1. C20H10Br8O4 (P-1): r²SCAN+D3(BJ) (remark: doubtful) average electron effective mass 2.16 m_e
2. Ba4SrPbN2Bi2 (Cmmm): PBEsol modulus of rigidity (Hill average) 23.10 GPa, E_Hill 58.81 GPa, Poisson's ratio (Hill) 0.273, polycrystalline longitudinal sound velocity 3.255 km s⁻¹, vt (polycrystal) 1.820 km s⁻¹, elastic-constant Debye temperature TD 192.6 K
3. FeTe3 (P2_1/m): HSE06 theoretical electronic band gap 0.00 eV
4. Ag2AlGaGeO6 (C2): r2SCAN density ρ 5.905 g/cc, average nearest-neighbor distance ⟨dNN⟩ 1.946 angstrom, lattice parameter along the a axis 5.014 angstrom, length of lattice vector b 8.711 angstrom, c lattice constant 6.348 angstrom, β angle of the conventional unit cell 102.6 degrees
5. PbGe14Si (P3m1), under 3 GPa: PBEsol average DOS within approximately ±0.4 eV of the Fermi level 0.124 states/eV per atom
6. BaSrFe2O6 (P4/mmm), spins 120° spiral: WC (remark: doubtful) energy referenced to the calculation started from parallel spins 35.52 meV per Fe atom
7. TaWCo3Al3 (Pmm2): r2SCAN net magnetization 0.54 μ_B/atom
8. Na4NpO5 (I4/m): HSE06 net magnetization 0.10 μ_B/atom
9. PdFe2CoNi (P4mm): PET-OMat-S (machine-learned potential) bulk modulus B 164 GPa
10. WMo3CrC5 (Amm2): r2SCAN average DOS within approximately ±0.2 eV of the Fermi level 0.216 states/eV per atom
11. PdNi12Ag3 (P4/mmm): r2SCAN (remark: doubtful: it includes the strain energy of another functional's geometry) heat of formation 0.21 eV per atom
12. Zn3Bi2 (P-3m1): MACE-MPA-0 (machine-learned potential) elastic constant C44 15.33 GPa, Poisson's ratio (Hill) 0.375, polycrystalline longitudinal sound velocity 2.683 km s⁻¹, vt (polycrystal) 1.200 km s⁻¹, elastic-constant Debye temperature TD 138.2 K
13. CrPt4Ni3 (I4/mmm), ε_[001] = -3.6%, uniaxial: PBEsol average strain perpendicular to the loading direction 1.326 %
14. NbAlF3 (Pm-3m): HSE06 average volume per atom 15.4 Å^3/atom
15. Pb3In2Zn2P4 (P-3m1): r2SCAN heat of formation -0.13 eV per atom
16. HfZrV6N8 (Fmmm): r2SCAN average DOS within approximately ±0.4 eV of the Fermi level 0.766 states/eV per atom
17. Ba2BiTaO6 (R-3): HSE06 (remark: doubtful: it includes the strain energy of another functional's geometry) heat of formation -2.62 eV per atom
18. Lu3C2 (P-3m1): HSE06 average DOS within approximately ±0.2 eV of the Fermi level 0.241 states/eV per atom, modulus of rigidity (Hill average) 32.35 GPa, E_Hill 82.60 GPa, elastic constant C11 195.2 GPa, elastic constant C12 47.11 GPa, elastic constant C13 13.59 GPa
19. Co2NiAl4 (R-3m): MACE-MPA-0 (machine-learned potential) (remark: without LO-TO splitting) highest phonon wavenumber at q = 0 (without LO–TO splitting) 338 cm^-1
20. uranium diantimonide (Pnma): PBEsol average DOS within approximately ±0.4 eV of the Fermi level 2.266 states/eV per atom, electron spin polarization in an energy window around EF 82.83 %, modulus of rigidity (Hill average) 39.00 GPa, E_Hill 100.5 GPa, maximum atom-resolved spin moment 1.955 μ_B, Poisson's ratio (Hill) 0.289 [measured: USb2 (P4/nmm): ordered moment 1.88 μB (for U)]
21. Tl2PdS2 (Cmc2_1): PBEsol (remark: doubtful: the gap is so narrow that the bands may be crossed or inverted) theoretical Eg (direct) 0.461 eV
22. WSBr4 (P-1): HSE06+D3 lattice parameter along the a axis 6.602 angstrom, length of lattice vector b 7.739 angstrom, c lattice constant 8.624 angstrom, density ρ 4.464 g/cc, average nearest-neighbor distance ⟨dNN⟩ 2.317 angstrom, distance from bromine to the closest atom in its first coordination shell 2.431 angstrom [measured: WSBr4 (P21/c): density 5.06 g/cm³ (single crystal, X-ray density, X-ray diffraction)]
23. Mg2CdZnS4 (Cm), Cm-ordered: PBEsol directional harmonic mean hole mass ⟨1/mh*⟩⁻¹ 0.477 m_e
24. InCu2SnBi (C2/m): MACE-MPA-0 (machine-learned potential) average volume per atom 22.7 Å^3/atom
25. Ni3In2 (P-3m1): MS0 average volume per atom 15.2 Å^3/atom
26. SnAs2Se2Te2 (I-4m2), on the lattice of SnSb2Se2Te2: PBEsol (remark: doubtful) average DOS within approximately ±0.2 eV of the Fermi level 0.449 states/eV per atom
27. C20F18 (C2): r²SCAN+D3(BJ) directional harmonic mean hole mass ⟨1/mh*⟩⁻¹ 6.014 m_e
28. W2Ru3Ni (Cm), biaxially strained by -1.2% in the (100) plane: PET-MAD-S 1.6 (machine-learned potential) E_strain 4.879 meV per atom, mean in-plane normal stress in the tension-positive convention -4.198 GPa
29. Au2InAlSSe3 (P1): r2SCAN average volume per atom 25.6 Å^3/atom
30. C10H6O6 (C2/c), under 1.5 GPa: GW (G₀W₀@HSE06) theoretical Eg (direct) 4.855 eV
31. GaAlSe2 (P-6m2): r²SCAN+D3(BJ) average volume per atom 24.7 Å^3/atom
32. Ba4Ta2O9 (P6_3/m), ε_[1-100] = -2.4%, uniaxial: PET-MAD-S 1.6 (machine-learned potential) average volume per atom 17.6 Å^3/atom [measured: unstrained Ba4Ta2O9 (P63/m): volume 17.83 Å³/atom (diffraction)]